Computed values

Task: estimate the r²SCAN result for Co2Li2Mo5NaSc4 (P4/mmm, tetragonal).
Answer: volume 18.8 Å³/atom

Q: What does r²SCAN give for Ta6Au2C3 (tantalum gold carbide) (R-3m, rhombohedral)?
A: The energy of formation is -0.54 eV/atom.

Q: What does r²SCAN give for the (10-1) surface of HfNb5C6 (hafnium niobium carbide) (C2/m, monoclinic)?
A: The surface energy is 1.64 J/m2.

Q: What does r²SCAN give for Sr6Sn2O (strontium tin oxide) (P21/c, monoclinic)?
A: The net moment is 0.00 μB/atom.

Q: What does r²SCAN give for beta-NbPd3?
A: The shear modulus is 85 GPa and the Young's modulus is 224 GPa.

Task: estimate the r²SCAN result for Pt4Si (platinum silicide) (P4/nmm, tetragonal).
Answer: net moment 0.00 μB/atom

Task: estimate the r2SCAN+rVV10 result for the (113) surface of Cs2AuN3 (cesium gold nitride) (P4/mbm, tetragonal).
Answer: surface energy 0.31 J/m2

Q: What does r2SCAN+rVV10 give for F32Ge7Hf3TcTi (P1, triclinic) (remark: the magnetic order is undecided)?
A: The largest atomic moment is 3.57 μB, the magnetisation is 0.09 T and the lead of parallel spins over the best other order is 0.0 meV per magnetic atom.

Task: estimate the HSE result for BiCuW2O8 (bismuth copper tungsten oxide) (P2/c, monoclinic).
Answer: net moment 0.00 μB/atom

Task: estimate the r2SCAN+rVV10 result for Na3Cd14RhTe16 (sodium cadmium rhodium telluride) (C2, monoclinic).
Answer: density 5.56 g/cm³, energy above competing phases 94 meV/atom and cohesive energy 2.49 eV/atom

Task: estimate the r2SCAN+rVV10 result for Ba7Ti8O24 (barium titanium oxide) (Pm-3m, cubic).
Answer: energy of formation -3.31 eV/atom

Task: estimate the r2SCAN+rVV10 result for Zn2Al2Te5 (zinc aluminum telluride) (C2, monoclinic).
Answer: density 5.06 g/cm³, energy above competing phases 14 meV/atom and cohesive energy 3.13 eV/atom

Task: estimate the r2SCAN+rVV10 result for As4O6 (P63/mmc, hexagonal).
Answer: energy of formation -1.26 eV/atom
Measurements on As4O6 (phase not stated) find a formation enthalpy of -1300 kJ/mol (298 K).

Q: What does r2SCAN+rVV10 give for PdPtS2 (palladium platinum sulfide) (P42/m, tetragonal)?
A: The bulk modulus is 149 GPa.

Task: estimate the HSE result for Cu2KPS4 (P3221, trigonal).
Answer: calculated least direct gap 2.99 eV, density 3.32 g/cm³ and energy above competing phases 15 meV/atom

Task: estimate the r²SCAN result for BaZr8Te9 (P-6m2).
Answer: volume 25.7 Å³/atom

Task: estimate the r2SCAN+rVV10 result for HgBe4Te5 (mercury beryllium telluride) (I-4m2, tetragonal).
Answer: volume 24.7 Å³/atom

Task: estimate the the study of adsorption in HSE06 (starting from r2SCAN's structures) result for the (001) surface of NiAl3Si2O10 (Pca21) (remark: on one of two sides that nearly tie).
Answer: adsorption energy of H by HSE06 -2.03 eV

Q: What does r²SCAN give for B2CoNiTaW (Pmn21, orthorhombic)?
A: The bulk modulus is 322 GPa.

Task: estimate the G0W0 with spin-orbit coupling result for Ga3IO8 (P2, monoclinic).
Answer: calculated band gap 2.56 eV

Q: What does the study of a defect in HSE06 (with r2SCAN's lattice and size correction) give for substitutional bromine on the oxygen site (Br_{O}) in forsterite (Mg2O4Si) (Pnma, orthorhombic)?
A: The Br's donor level below the conduction-band bottom, by HSE06 is 1.15 eV, the defect's acceptor level by HSE06, above the valence-band top is 5.56 eV and the defect's deepest level by HSE06, from the nearer band edge is 1.15 eV.

Q: What does r²SCAN give for intermetallic La2Rh2Al (C2/c, monoclinic)?
A: The net moment is 0.00 μB/atom.

Task: estimate the HSE result for LaHfTaO6 (lanthanum hafnium tantalum oxide) (Pna21, orthorhombic).
Answer: calculated least direct gap 5.76 eV

Task: estimate the r²SCAN result for Na11TlRh6F36 (sodium thallium rhodium fluoride) (P3, trigonal).
Answer: energy of formation -2.31 eV/atom

Q: What does r²SCAN give for GeLa2NiO6(10-14) (R-3, rhombohedral)?
A: The ionization energy is 5.71 eV.

Q: What does r²SCAN give for B2S4Sr (P4/nbm, tetragonal)?
A: The volume is 19.6 Å³/atom.
When B2S4Sr (R-3) is measured, the volume is 21.93 Å³/atom (diffraction).

Q: What does DD-r2SCANH with spin-orbit coupling give for Lu2O2(CN2) (P-3m1)?
A: The excess of the least direct gap over the band gap by DD-r2SCANH is 0.00 eV.

Task: estimate the G₀W₀@r2SCAN, before the exciton result for C16CrF48S7 (P1, triclinic).
Answer: calculated band gap by G0W0, before the exciton 6.25 eV

Q: What does HSE give for BaLu2O4 (barium lutetium oxide) (Pnma, orthorhombic)?
A: The calculated least direct gap is 4.69 eV.

Q: What does HSE give for Zn3N2 (C2/m)?
A: The calculated least direct gap is 0.50 eV.
When Zn3N2 (cubic, Ia-3) is measured, the band gap is 1.23 eV (film).

Task: estimate the r²SCAN result for Ti2Os (I4/mmm).
Answer: net moment 0.00 μB/atom

Q: What does r2SCAN+rVV10 give for Na2Sr3O4 (sodium strontium oxide) (R-3m, rhombohedral)?
A: The net moment is 0.00 μB/atom.